Relaxed structures from a DFT study of Pd on Zr's site in ZrSiO4 (I41/amd)

They can include metastable forms and reference structures, such as a clean host or a free molecule. Learned potentials proposed many of the starting structures, and made any amorphous part.

A periodic cell (O168PdSi42Zr41, charge -1, atomic moments summing to 1 μB), relaxed in r2SCAN with forces of up to 0.13 eV/Å left:
252
Lattice="-13.2452 0 5.988 -6.6226 -13.2452 0 3.3113 3.3113 14.9701" pbc="T T T"
O -4.502 -8.277 0.384
Si -3.312 -4.967 0.747
O -6.622 -12.733 1.182
O -6.633 -10.294 1.15
O -9.928 -12.81 1.821
O -3.292 -6.176 1.832
O -3.316 -3.745 1.82
Si -6.625 -11.511 2.249
Si -6.625 -5.044 2.25
Zr -3.311 -1.655 2.245
O -5.403 -1.674 2.668
O -1.218 -1.632 2.667
O -7.91 -8.279 2.846
O -5.357 -8.279 2.815
O -12.03 -11.604 3.317
O -7.841 -11.538 3.328
O -5.406 -11.534 3.324
O -7.84 -5.019 3.33
O -5.405 -5.019 3.325
Zr -9.937 -11.582 3.743
Zr -9.936 -4.973 3.746
Zr -3.31 -4.973 3.743
Si -6.622 -1.667 3.74
Si -6.624 -8.278 3.832
O -9.971 -9.503 4.183
O -9.971 -7.052 4.183
O -3.288 -7.053 4.179
O -9.933 -2.878 4.17
O -3.308 -2.875 4.166
O -3.312 -0.434 4.167
O -13.239 -9.496 4.811
O -13.239 -7.053 4.811
O -6.622 -2.884 4.814
O -6.624 -0.443 4.81
O 0.001 -0.425 4.814
O -6.616 -9.501 4.887
O -6.616 -7.056 4.886
Zr -13.248 -11.587 5.234
Si -9.946 -8.277 5.245
Zr -13.248 -4.952 5.241
Si -9.932 -1.655 5.238
Si -3.31 -1.655 5.238
Zr -6.622 -11.587 5.255
Zr -6.621 -4.968 5.255
O -17.77 -11.586 5.656
O -15.333 -11.591 5.665
O -11.157 -11.593 5.665
O -8.716 -11.59 5.668
O -11.156 -4.956 5.671
O -8.715 -4.963 5.671
O -4.528 -4.96 5.669
O -2.088 -4.961 5.667
O -15.325 -8.275 6.289
O -11.158 -8.275 6.327
O -8.722 -8.277 6.317
O -4.524 -8.28 6.321
O -8.712 -1.656 6.311
O -4.531 -1.656 6.309
O -2.089 -1.653 6.308
O -11.15 -1.647 6.312
Si -16.557 -11.586 6.733
Si -9.937 -11.588 6.737
Zr -13.252 -8.269 6.732
Si -9.936 -4.962 6.741
Si -3.307 -4.965 6.741
Zr -6.621 -1.653 6.735
Zr -13.244 -1.607 6.734
Zr -6.622 -8.277 6.777
O -13.244 -10.365 7.159
O -6.625 -10.376 7.186
O -13.243 -6.169 7.16
O -6.629 -6.179 7.183
O -13.245 -3.721 7.163
O -6.628 -3.741 7.164
O -6.623 0.439 7.159
O 0.001 0.431 7.167
O -16.538 -10.377 7.816
O -9.935 -10.369 7.81
O -9.935 -6.182 7.815
O -3.309 -6.187 7.808
O -9.935 -3.742 7.812
O -3.308 -3.743 7.808
O -9.939 0.438 7.807
O -3.313 0.436 7.804
Si -13.245 -11.584 8.231
Zr -16.554 -8.276 8.212
Zr -9.94 -8.276 8.236
Zr -3.306 -8.279 8.233
Si -6.626 -4.955 8.243
Si -13.243 -4.945 8.23
Zr -3.31 -1.657 8.233
Zr -9.933 -1.65 8.233
Si 0 1.645 8.246
O -14.461 -8.274 8.647
O -12.025 -8.274 8.663
O -7.847 -8.276 8.668
O -5.406 -8.281 8.669
O -7.844 -1.652 8.656
O -5.407 -1.651 8.655
O -1.214 -1.655 8.655
O -12.025 -1.63 8.654
O -14.463 -11.588 9.305
O -12.026 -11.586 9.304
O -14.46 -4.952 9.307
O -12.023 -4.955 9.305
O -7.845 -4.954 9.314
O -5.403 -4.956 9.302
O -1.221 1.643 9.314
O 1.221 1.645 9.314
Zr -16.556 -11.58 9.729
Si -13.249 -8.276 9.728
Si -6.627 -8.281 9.742
Zr -9.929 -4.964 9.738
Zr -3.308 -4.967 9.737
Si -6.625 -1.652 9.73
Si 0.005 -1.656 9.73
Si -13.244 -1.641 9.727
Zr -3.312 1.654 9.732
O -3.31 -7.074 10.148
O -3.31 -2.861 10.148
O -3.313 -0.43 10.133
O -16.535 -9.502 10.166
O -9.933 -9.499 10.156
O -9.933 -7.059 10.16
O -9.936 -2.87 10.155
O -9.933 -0.431 10.155
O -13.248 -9.496 10.801
O -6.638 -9.506 10.803
O -13.247 -7.055 10.8
O -6.628 -7.059 10.808
O -13.241 -2.865 10.795
O -6.627 -2.87 10.802
O -6.635 -0.429 10.796
O 0.015 -0.434 10.799
Si -16.55 -8.278 11.231
Si -9.931 -8.281 11.23
Si -3.311 -8.296 11.219
Zr -13.243 -4.963 11.222
Zr -6.6 -4.964 11.235
Si -9.931 -1.651 11.228
Si -3.311 -1.64 11.22
Zr -6.622 1.654 11.227
Zr 0 1.651 11.237
O -4.527 -4.967 11.61
O -2.089 -4.968 11.606
O -17.776 -11.598 11.656
O -15.336 -11.594 11.652
O -11.15 -4.968 11.651
O -8.71 -4.967 11.656
O -4.531 1.645 11.655
O -2.095 1.643 11.657
O 2.095 1.667 11.658
O -15.331 -8.279 12.307
O -11.153 -8.286 12.298
O -8.712 -8.285 12.303
O -4.545 -8.336 12.269
O -11.153 -1.653 12.298
O -8.712 -1.657 12.301
O -4.545 -1.599 12.269
O -2.077 -1.599 12.269
Zr -13.243 -8.278 12.725
Zr -6.613 -8.275 12.73
Si -9.93 -4.973 12.726
Si -3.307 -4.967 12.712
Zr -13.243 -1.658 12.723
Zr -6.613 -1.66 12.725
Zr -0.009 -1.664 12.725
Si -9.932 1.65 12.726
Si -3.313 1.633 12.734
O -13.236 -6.186 13.142
O -6.602 -3.751 13.149
O -13.235 -3.748 13.142
O -6.631 0.436 13.146
O -13.242 -10.372 13.151
O -6.633 -10.372 13.152
O -6.602 -6.183 13.151
O 0.01 0.435 13.151
O -3.308 -6.282 13.611
O -3.308 -3.652 13.61
O -16.556 -10.375 13.794
O -9.936 -10.386 13.801
O -9.937 -6.195 13.795
O -9.937 -3.751 13.797
O -9.931 0.431 13.799
O -3.312 0.421 13.813
Zr -9.931 -8.294 14.223
Zr -3.311 -8.199 14.194
Si -13.237 -4.968 14.216
Si -6.585 -4.967 14.237
Zr -9.93 -1.661 14.223
Zr -3.311 -1.735 14.195
Si -6.623 1.651 14.221
Si 0 1.654 14.223
O -14.459 -8.281 14.645
O -12.022 -8.281 14.642
O -7.845 -8.282 14.65
O -5.409 -8.276 14.64
O -12.023 -1.658 14.643
O -7.845 -1.657 14.649
O -5.409 -1.658 14.638
O -1.214 -1.661 14.64
O -14.46 -4.966 15.277
O -12.02 -4.969 15.29
O -7.846 -4.968 15.277
O -5.403 1.643 15.293
O -1.219 1.646 15.297
O -7.842 1.651 15.295
O 1.219 1.664 15.297
O -5.422 -4.966 15.357
Si -13.239 -8.283 15.717
Si -6.621 -8.277 15.718
Zr -9.932 -4.976 15.717
Si -6.621 -1.658 15.718
Zr -3.312 1.608 15.717
Zr -9.934 1.653 15.721
O -16.554 -9.507 16.122
O -9.936 -9.522 16.143
O -9.936 -7.076 16.141
Pd -3.331 -4.967 16.082
O -3.322 -2.95 16.122
O -9.935 -2.878 16.146
O -9.935 -0.439 16.145
O -3.312 -0.511 16.153
O -13.228 -9.506 16.783
O -13.238 -7.063 16.788
O -6.639 -7.067 16.802
O -13.239 -2.875 16.788
O -6.638 -2.868 16.802
O -6.617 -0.437 16.792
Si -9.937 -8.298 17.212
Zr -13.261 -4.968 17.215
Zr -6.635 -4.966 17.205
Si -9.936 -1.657 17.218
Zr -6.623 1.653 17.216
O -11.158 -4.969 17.64
O -8.723 -4.969 17.629
O -4.529 1.631 17.636
O -8.713 1.662 17.645
O -15.321 -8.336 18.257
O -11.155 -8.286 18.287
O -11.156 -1.653 18.291
O -8.717 -1.646 18.292
Zr -13.254 -8.273 18.711
Si -9.938 -4.964 18.71
Si -9.932 1.677 18.722
O -13.261 -6.184 19.134
O -13.262 -3.751 19.133
O -6.611 2.872 19.133
O -9.934 0.452 19.791
O -9.931 2.89 19.801
Si -13.278 -4.967 20.221
O -12.022 -1.652 20.637

A periodic cell (O168PdSi42Zr41, charge +1, atomic moments summing to 0.9 μB), relaxed in r2SCAN:
252
Lattice="-13.2452 0 5.988 -6.6226 -13.2452 0 3.3113 3.3113 14.9701" pbc="T T T"
O -4.614 -8.278 0.366
Si -3.316 -4.968 0.748
O -6.622 -12.729 1.175
O -6.624 -10.293 1.173
Pd -6.627 -8.278 1.203
O -9.93 -12.806 1.827
O -3.315 -6.188 1.823
O -3.315 -3.75 1.824
Zr -3.311 -1.655 2.246
Si -6.623 -11.529 2.267
Si -6.624 -5.027 2.265
O -5.405 -1.671 2.668
O -1.216 -1.636 2.667
O -7.843 -8.28 2.755
O -5.404 -8.28 2.752
O -12.026 -11.586 3.321
O -7.842 -11.548 3.333
O -7.843 -5.008 3.332
O -5.405 -5.008 3.33
Zr -9.938 -11.592 3.748
Zr -9.939 -4.962 3.748
Zr -3.307 -4.963 3.741
Si -6.623 -1.659 3.742
Si -6.622 -8.28 3.865
O -9.923 -9.49 4.164
O -9.924 -7.064 4.163
O -3.325 -7.065 4.161
O -9.933 -2.875 4.173
O -3.309 -2.874 4.166
O -3.312 -0.435 4.168
O -13.258 -9.494 4.815
O -13.258 -7.059 4.814
O -6.623 -2.876 4.816
O -6.623 -0.436 4.811
O 0.002 -0.433 4.818
O -6.624 -9.509 4.874
O -6.624 -7.049 4.87
Zr -13.248 -11.59 5.239
Si -9.935 -8.277 5.247
Zr -13.249 -4.958 5.241
Si -9.933 -1.652 5.243
Si -3.31 -1.655 5.24
Zr -6.622 -11.614 5.268
Zr -6.626 -4.943 5.262
O -17.78 -11.589 5.665
O -15.34 -11.586 5.664
O -11.155 -11.58 5.665
O -8.715 -11.59 5.671
O -11.157 -4.972 5.666
O -8.718 -4.964 5.67
O -4.531 -4.964 5.665
O -2.089 -4.973 5.657
O -15.405 -8.277 6.302
O -11.162 -8.276 6.309
O -8.714 -8.277 6.321
O -4.537 -8.28 6.318
O -8.714 -1.652 6.316
O -4.531 -1.655 6.311
O -2.089 -1.654 6.312
O -11.155 -1.645 6.314
Si -16.56 -11.587 6.737
Si -9.937 -11.586 6.741
Zr -13.255 -8.273 6.719
Si -9.939 -4.966 6.742
Si -3.307 -4.968 6.729
Zr -13.243 -1.639 6.745
Zr -6.623 -1.645 6.74
Zr -6.625 -8.279 6.803
O -13.252 -10.36 7.159
O -6.623 -10.378 7.187
O -13.252 -6.182 7.157
O -6.631 -6.18 7.177
O -13.245 -3.736 7.163
O -6.631 -3.739 7.163
O -6.622 0.445 7.16
O 0.002 0.429 7.172
O -16.559 -10.367 7.811
O -9.933 -10.367 7.814
O -9.936 -6.186 7.814
O -3.309 -6.189 7.801
O -9.94 -3.744 7.811
O -3.305 -3.747 7.8
O -9.938 0.442 7.814
O -3.314 0.438 7.81
Si -13.245 -11.581 8.234
Zr -16.507 -8.279 8.219
Zr -9.941 -8.276 8.241
Zr -3.302 -8.284 8.233
Si -13.245 -4.961 8.231
Si -6.63 -4.956 8.24
Zr -9.931 -1.653 8.235
Zr -3.309 -1.651 8.228
Si 0.001 1.644 8.252
O -14.456 -8.277 8.646
O -12.027 -8.276 8.649
O -7.842 -8.278 8.677
O -5.402 -8.277 8.675
O -5.402 -1.653 8.657
O -1.217 -1.661 8.658
O -12.027 -1.634 8.654
O -7.841 -1.649 8.66
O -14.465 -11.582 9.306
O -12.026 -11.583 9.307
O -18.649 -11.547 9.322
O -14.465 -4.967 9.303
O -12.026 -4.965 9.305
O -7.847 -4.956 9.313
O -5.405 -4.958 9.298
O -1.221 1.646 9.32
O 1.222 1.645 9.32
Zr -16.552 -11.593 9.735
Zr -9.935 -11.587 9.736
Si -13.237 -8.278 9.728
Zr -9.935 -4.964 9.733
Zr -3.306 -4.966 9.698
Si -6.62 -1.651 9.732
Si 0.003 -1.659 9.732
Si -13.243 -1.649 9.73
Si -6.621 -8.279 9.751
O -16.57 -9.492 10.149
O -3.313 -0.433 10.149
O -9.934 -9.496 10.159
O -9.934 -7.059 10.159
O -3.308 -7.061 10.155
O -9.936 -2.873 10.155
O -3.309 -2.875 10.154
O -9.935 -0.434 10.159
O -13.244 -9.497 10.8
O -6.621 -9.501 10.816
O -13.244 -7.059 10.797
O -6.622 -7.056 10.816
O -13.243 -2.872 10.797
O -6.621 -2.87 10.806
O -6.62 -0.433 10.805
O 0.004 -0.44 10.807
Si -16.561 -8.279 11.232
Si -9.931 -8.278 11.233
Si -3.308 -8.285 11.222
Zr -13.239 -4.967 11.222
Zr -6.623 -4.962 11.227
Si -9.933 -1.656 11.23
Si -3.309 -1.651 11.22
Zr 0.001 1.65 11.241
Zr -6.62 1.655 11.23
O -4.53 -4.968 11.599
O -2.087 -4.967 11.596
O -17.775 -11.594 11.661
O -15.336 -11.586 11.653
O -11.145 -4.967 11.654
O -8.704 -4.966 11.659
O -4.53 1.652 11.658
O -2.092 1.651 11.661
O 2.094 1.66 11.661
O -15.337 -8.28 12.297
O -11.15 -8.281 12.305
O -8.712 -8.278 12.306
O -4.53 -8.301 12.295
O -11.151 -1.657 12.304
O -8.712 -1.66 12.302
O -4.531 -1.635 12.293
O -2.088 -1.629 12.291
Zr -13.24 -8.281 12.723
Zr -6.623 -8.278 12.737
Si -9.924 -4.969 12.726
Si -3.308 -4.968 12.662
Zr -13.242 -1.664 12.729
Zr -6.625 -1.656 12.729
Zr 0.002 -1.66 12.727
Si -9.93 1.653 12.73
Si -3.311 1.651 12.732
O -13.232 -6.191 13.139
O -13.233 -3.751 13.14
O -13.242 -10.371 13.152
O -6.624 -10.371 13.158
O -6.562 -6.183 13.156
O -6.563 -3.749 13.153
O -6.623 0.435 13.151
O 0.004 0.434 13.156
O -3.314 -6.258 13.612
O -3.316 -3.676 13.61
O -16.556 -10.371 13.801
O -9.933 -10.379 13.809
O -9.919 -6.187 13.802
O -9.92 -3.752 13.803
O -9.927 0.434 13.803
O -3.312 0.431 13.811
Zr -9.931 -8.286 14.226
Zr -3.309 -8.275 14.211
Si -13.229 -4.972 14.211
Si -6.52 -4.966 14.233
Zr -9.93 -1.657 14.225
Zr -3.311 -1.658 14.21
Si -6.62 1.653 14.225
Si 0.001 1.654 14.228
O -14.461 -8.279 14.644
O -12.021 -8.279 14.646
O -7.837 -8.275 14.65
O -12.022 -1.662 14.648
O -7.837 -1.661 14.648
O -5.398 -1.655 14.648
O -1.226 -1.658 14.647
O -5.397 -8.277 14.651
O -14.452 -4.97 15.276
O -12.01 -4.971 15.286
O -7.774 -4.967 15.289
O -5.323 -4.965 15.345
O -5.399 1.647 15.298
O -1.22 1.647 15.301
O -7.839 1.653 15.3
O 1.222 1.662 15.302
Si -13.241 -8.281 15.718
Si -6.617 -8.276 15.723
Zr -9.925 -4.971 15.703
Si -6.618 -1.657 15.721
Zr -9.931 1.648 15.725
Zr -3.311 1.64 15.727
O -16.554 -9.502 16.139
O -9.932 -9.508 16.147
O -9.927 -7.062 16.142
O -3.314 -2.952 16.142
O -9.926 -2.884 16.145
O -3.312 -0.515 16.143
O -9.932 -0.442 16.146
O -13.24 -9.501 16.79
O -13.243 -7.062 16.791
O -6.62 -7.057 16.798
O -13.242 -2.878 16.792
O -6.621 -2.877 16.797
O -6.619 -0.441 16.798
Si -9.932 -8.282 17.215
Zr -13.243 -4.969 17.206
Zr -6.676 -4.966 17.206
Si -9.933 -1.663 17.217
Zr -6.624 1.654 17.218
O -11.162 -4.969 17.635
O -8.729 -4.969 17.634
O -4.527 1.637 17.636
O -8.713 1.658 17.648
O -15.331 -8.306 18.28
O -11.153 -8.275 18.288
O -11.153 -1.661 18.291
O -8.716 -1.66 18.293
Zr -13.242 -8.277 18.714
Si -9.953 -4.966 18.711
Si -9.933 1.66 18.721
O -13.302 -6.185 19.138
O -13.303 -3.75 19.137
O -6.617 2.875 19.137
O -9.934 0.444 19.796
O -9.933 2.88 19.8
Si -13.347 -4.967 20.215
O -12.029 -1.659 20.635

A periodic cell (O168PdSi42Zr41, charge -2, atomic moments summing to 2 μB), relaxed in r2SCAN with forces of up to 0.11 eV/Å left:
252
Lattice="-13.2452 0 5.988 -6.6226 -13.2452 0 3.3113 3.3113 14.9701" pbc="T T T"
O -4.458 -8.254 0.381
Si -3.31 -4.963 0.75
O -6.623 -10.441 1.104
O -6.622 -12.869 1.222
O -9.931 -12.815 1.817
O -3.293 -6.166 1.838
O -3.316 -3.737 1.816
Si -6.623 -11.584 2.225
Si -6.623 -4.934 2.246
Zr -3.309 -1.652 2.248
O -1.224 -1.675 2.676
O -5.398 -1.634 2.676
O -7.941 -8.283 2.86
O -5.307 -8.285 2.854
O -12.03 -11.6 3.318
O -7.838 -11.58 3.322
O -7.84 -4.955 3.328
O -5.405 -4.955 3.327
Zr -9.93 -11.577 3.74
Zr -9.936 -4.976 3.743
Zr -3.311 -4.974 3.74
Si -6.621 -1.647 3.743
Si -6.622 -8.28 3.756
O -9.989 -9.515 4.199
O -9.986 -7.039 4.199
O -3.262 -7.039 4.2
O -9.933 -2.877 4.166
O -3.313 -2.876 4.17
O -3.305 -0.433 4.169
O -13.22 -9.498 4.811
O -13.223 -7.051 4.812
O -6.62 -2.868 4.813
O -6.624 -0.432 4.821
O -0.001 -0.439 4.812
O -6.62 -9.495 4.864
O -6.62 -7.056 4.857
Zr -13.243 -11.582 5.237
Zr -6.624 -11.575 5.231
Si -9.95 -8.277 5.242
Zr -13.243 -4.965 5.24
Zr -6.625 -4.978 5.239
Si -9.932 -1.66 5.239
Si -3.31 -1.653 5.238
O -17.754 -11.614 5.649
O -15.325 -11.586 5.669
O -11.157 -11.605 5.671
O -8.713 -11.59 5.668
O -8.716 -4.963 5.67
O -4.53 -4.965 5.668
O -2.084 -4.953 5.672
O -11.158 -4.949 5.673
O -15.287 -8.281 6.271
O -11.156 -8.276 6.336
O -8.726 -8.277 6.315
O -4.519 -8.277 6.318
O -11.148 -1.666 6.313
O -8.712 -1.659 6.311
O -4.529 -1.653 6.312
O -2.09 -1.656 6.312
Si -16.551 -11.591 6.736
Si -9.935 -11.591 6.735
Zr -13.255 -8.277 6.745
Zr -6.626 -8.279 6.733
Si -9.935 -4.962 6.739
Si -3.309 -4.965 6.735
Zr -13.245 -1.651 6.73
Zr -6.624 -1.653 6.73
O -13.237 -10.373 7.163
O -6.624 -10.371 7.176
O -13.24 -6.183 7.165
O -6.63 -6.184 7.171
O -13.247 -3.748 7.16
O -6.628 -3.742 7.159
O -6.623 0.433 7.165
O 0.001 0.434 7.162
O -16.538 -10.386 7.821
O -9.934 -10.374 7.811
O -9.936 -6.181 7.813
O -3.309 -6.186 7.806
O -9.928 -3.746 7.816
O -3.312 -3.743 7.804
O -9.932 0.428 7.805
O -3.309 0.436 7.809
Si -13.245 -11.591 8.234
Zr -16.613 -8.278 8.226
Zr -9.942 -8.277 8.229
Zr -3.311 -8.281 8.234
Si -13.244 -4.963 8.233
Si -6.628 -4.961 8.232
Zr -9.937 -1.652 8.234
Zr -3.311 -1.653 8.234
Si 0 1.65 8.236
O -14.468 -8.278 8.651
O -12.025 -8.278 8.675
O -7.85 -8.274 8.658
O -5.405 -8.279 8.661
O -12.019 -1.676 8.666
O -7.843 -1.656 8.655
O -5.404 -1.654 8.655
O -1.217 -1.653 8.655
O -18.652 -11.583 9.309
O -14.46 -11.597 9.31
O -12.024 -11.589 9.306
O -14.458 -4.955 9.312
O -12.023 -4.965 9.306
O -7.844 -4.961 9.308
O -5.404 -4.961 9.292
O -1.221 1.645 9.307
O 1.22 1.651 9.308
Zr -16.562 -11.578 9.727
Si -13.261 -8.279 9.729
Si -6.629 -8.28 9.728
Zr -9.932 -4.964 9.735
Zr -3.307 -4.966 9.722
Si -13.245 -1.659 9.728
Si -6.624 -1.653 9.728
Si 0.002 -1.653 9.728
Zr -3.312 1.656 9.73
O -3.31 -2.862 10.143
O -3.313 -0.431 10.147
O -16.504 -9.516 10.189
O -9.93 -9.499 10.156
O -9.932 -7.057 10.156
O -3.311 -7.069 10.158
O -9.928 -2.874 10.16
O -9.931 -0.435 10.153
O -13.252 -9.497 10.807
O -6.643 -9.506 10.792
O -13.253 -7.059 10.805
O -6.624 -7.058 10.798
O -13.242 -2.874 10.807
O -6.625 -2.872 10.798
O -6.624 -0.434 10.799
O 0.006 -0.432 10.798
Si -16.543 -8.278 11.231
Si -9.931 -8.278 11.227
Si -3.31 -8.298 11.228
Zr -13.244 -4.965 11.224
Zr -6.614 -4.965 11.229
Si -9.93 -1.651 11.227
Si -3.31 -1.649 11.225
Zr -6.627 1.654 11.226
Zr 0 1.655 11.232
O -11.154 -4.966 11.647
O -4.529 -4.952 11.597
O -2.086 -4.951 11.596
O -2.096 1.651 11.65
O -17.777 -11.598 11.654
O -15.333 -11.605 11.658
O -8.717 -4.968 11.656
O -4.533 1.655 11.652
O 2.093 1.664 11.651
O -4.554 -8.352 12.263
O -15.33 -8.276 12.318
O -11.154 -8.28 12.294
O -8.713 -8.275 12.299
O -8.712 -1.652 12.301
O -11.151 -1.649 12.297
O -4.539 -1.632 12.282
O -2.081 -1.63 12.282
Zr -13.243 -8.278 12.726
Zr -6.61 -8.277 12.726
Si -9.938 -4.966 12.726
Si -3.307 -4.994 12.683
Zr -6.616 -1.657 12.725
Zr -0.003 -1.66 12.725
Zr -13.241 -1.65 12.718
Si -9.934 1.648 12.722
Si -3.313 1.65 12.726
O -6.636 -10.375 13.143
O -13.235 -6.184 13.144
O -6.608 -6.18 13.143
O -13.233 -3.743 13.146
O -6.62 -3.747 13.139
O -6.627 0.44 13.147
O 0.005 0.437 13.147
O -13.245 -10.369 13.15
O -3.309 -6.324 13.558
O -3.311 -3.709 13.658
O -16.556 -10.376 13.791
O -9.936 -10.365 13.787
O -9.953 -6.19 13.79
O -9.95 -3.741 13.789
O -9.936 0.433 13.799
O -3.312 0.437 13.8
Zr -9.932 -8.274 14.219
Zr -3.31 -8.239 14.243
Si -13.234 -4.964 14.217
Si -6.627 -4.961 14.232
Zr -9.932 -1.659 14.223
Zr -3.31 -1.675 14.229
Si -6.623 1.656 14.222
Si -0.002 1.656 14.221
O -14.461 -8.278 14.65
O -12.025 -8.276 14.641
O -7.852 -8.274 14.65
O -5.424 -8.302 14.63
O -12.025 -1.65 14.642
O -7.847 -1.656 14.649
O -5.416 -1.637 14.634
O -1.207 -1.638 14.635
O -7.894 -4.968 15.248
O -14.461 -4.965 15.274
O -12.023 -4.965 15.295
O -7.844 1.657 15.292
O -5.404 1.662 15.292
O -1.221 1.664 15.292
O 1.216 1.651 15.293
O -5.475 -4.943 15.352
Pd -3.309 -4.823 15.58
Si -13.24 -8.279 15.72
Si -6.626 -8.279 15.718
Zr -9.925 -4.965 15.731
Si -6.623 -1.65 15.72
Zr -9.933 1.655 15.717
Zr -3.312 1.666 15.715
O -16.556 -9.505 16.12
O -9.939 -9.491 16.14
O -9.942 -7.058 16.143
O -9.94 -2.867 16.142
O -3.311 -2.765 16.089
O -9.937 -0.432 16.145
O -3.311 -0.372 16.176
O -13.226 -9.503 16.783
O -13.242 -7.057 16.788
O -6.641 -7.072 16.801
O -13.242 -2.873 16.784
O -6.639 -2.853 16.807
O -6.62 -0.423 16.785
Si -9.938 -8.276 17.217
Zr -13.243 -4.966 17.215
Zr -6.566 -4.965 17.21
Si -9.936 -1.651 17.218
Zr -6.619 1.658 17.219
O -8.71 -4.962 17.626
O -8.714 1.662 17.639
O -4.531 1.674 17.645
O -11.149 -4.965 17.653
O -15.314 -8.351 18.252
O -11.156 -8.274 18.29
O -11.157 -1.656 18.287
O -8.718 -1.641 18.289
Zr -13.255 -8.277 18.716
Si -9.914 -4.963 18.711
Si -9.933 1.665 18.717
O -13.259 -6.181 19.132
O -13.247 -3.748 19.128
O -6.612 2.869 19.136
O -9.937 0.432 19.775
O -9.932 2.871 19.798
Si -13.239 -4.962 20.219
O -12.02 -1.658 20.637
